Calculated properties

FePdNi (space group C2/m) by WC -> net magnetic moment μ 1.25 μB/atom
Co2Pt7 (space group Fmmm) by r²SCAN -> net magnetic moment μ 0.70 μB/atom
rubidium trichloromanganate (space group Pm-3m) by DSH -> net magnetic moment μ 0.00 μB/atom
B1 uranium monoantimonide by GGA-PBEsol -> net magnetic moment μ 1.30 μB/atom
plutonia (space group I4_1/amd) by GGA-PBEsol -> net magnetic moment μ 1.33 μB/atom
MnNi2Al (space group Cmmm), on the lattice of MnPt2Al by GGA-PBEsol -> net magnetic moment μ 1.11 μB/atom
SRO327 (space group I4/mmm), biaxially strained by +2% in the (110) plane by HSE -> net magnetic moment μ 0.33 μB/atom
B2 CoFe (space group Pm-3m), +0.8% uniaxial strain along [001] by r²SCAN -> net magnetic moment μ 2.41 μB/atom [expt.: unstrained CoFe (Pm-3m): saturation moment per atom = 2.5 μB (0 K)]
VAl8 (space group I4/mmm) by PBEsol+SOC -> net magnetic moment μ 0.10 μB/atom
VNi8 (space group I4/mmm) by DFT-LDA -> net magnetic moment μ 0.11 μB/atom
CoFe3Ni4 (space group P4/mmm), strained +1.5% in shear between [100] and [001] by r²SCAN -> net magnetic moment μ 1.65 μB/atom
Mn2Fe3Tl4 (space group P-3m1), pressure: 12 GPa by rVV10 -> net magnetic moment μ 1.44 μB/atom
Co8Fe4AlSi3 (space group Pm-3m), (001)-plane biaxial strain: +3%, cell clamped out of plane by r²SCAN -> net magnetic moment μ 1.44 μB/atom
MnCr6Al6 (space group Immm), using the MnCr6Ga6 cell parameters by WC (remark: doubtful) -> net magnetic moment μ 0.28 μB/atom
GdTiO3 (space group P63/mmc) by HSE (remark: doubtful: the run may have ended in a false, metastable or unconverged electronic or spin state) -> net magnetic moment μ 1.40 μB/atom [expt.: GdTiO3 (Pnma): saturation moment per atom = 1.2 μB (single crystal, magnetometry)]
Co3Ga2SnGe (space group C2/c), spins ferromagnetic by r²SCAN -> net magnetic moment μ 0.24 μB/atom
Cr4SnS8 (space group F-43m), two-up, two-down spin sequence by r2SCAN-L -> net magnetic moment μ 0.00 μB/atom
Ti3MnFe2 (space group P4/mmm) by GGA-PBEsol (remark: doubtful) -> net magnetic moment μ 0.06 μB/atom
Fe3Co4Sn2 (space group P-3m1) by DFT-LDA -> net magnetic moment μ 1.41 μB/atom
NiPt3 (space group P4/nmm) by GGA-PBEsol -> net magnetic moment μ 0.20 μB/atom
ordered Hf0.75Zr0.25Cu (space group P4/mmm) by GGA-PBEsol (remark: doubtful) -> net magnetic moment μ 0.09 μB/atom
Ba3NbFe2S9 (space group P-3m1), pressure: 2 GPa by HSE -> net magnetic moment μ 0.65 μB/atom
HfTiVTe6 (space group P3m1) by r2SCAN+D3(BJ) -> net magnetic moment μ 0.15 μB/atom
Cu2MnAlO4 (space group P-3m1) by HSE -> net magnetic moment μ 0.50 μB/atom
Y3Co7Cu2 (space group R-3m) by r2SCAN+rVV10 -> net magnetic moment μ 0.73 μB/atom
Y3TiO (space group Pm-3m) by r2SCAN+SOC -> net magnetic moment μ 0.60 μB/atom
gadolinium dicarbide (space group C2/m) by r²SCAN -> net magnetic moment μ 2.33 μB/atom
MnIr3 (space group I4/mmm), spins parallel by v2-sregTM -> net magnetic moment μ 0.61 μB/atom
Fe3PdNi12 (space group P4/mmm) by optB88-vdW -> net magnetic moment μ 1.00 μB/atom
C16H24Br4CuN2 (space group C2), using the C16H24Cl4CuN2 cell parameters by rVV10 -> net magnetic moment μ 0.02 μB/atom
V3NbFe2 (space group P4/mmm) by r2SCAN+rVV10 (remark: doubtful) -> net magnetic moment μ 0.07 μB/atom
V2Pt6B (space group Fm-3m) by r2SCAN+SOC -> net magnetic moment μ 0.56 μB/atom